Simulation summary

crystal	symmetry	case	method	remark	result	measured
BaSiP2O8	C2/m	substitutional antimony impurity at the phosphorus site (Sb(P)), 1 of 8 replaced	r2SCAN	doubtful: the cell isn't fully relaxed	computed widest gap in the density of states around E_F 4.194 eV; computed HOMO-LUMO gap 4.194 eV	-
hexagonal perovskite Ba3CaRu2O9	-	-	r2SCAN	not the ground state; doubtful: a missing or small moment may come from starting with too little spin, or none	computed widest gap in the density of states around E_F 0.745 eV; computed HOMO-LUMO gap 0.745 eV	-
Rb2MgCl2I2	I4/mmm	-	DD-PBE0	-	computed widest gap in the density of states around E_F 5.921 eV; computed HOMO-LUMO gap 5.921 eV	-
zircon-type lanthanum vanadate	-	substitutional iridium impurity at the vanadium site (Ir(V)), 1 of 6 replaced	HSE06	doubtful	computed widest gap in the density of states around E_F 1.977 eV	LaVO4 (P21/c): optical gap 3.4 eV (roughly, from a Tauc plot that assumes an indirect gap, at room temperature, by diffuse reflectance, on a polycrystal)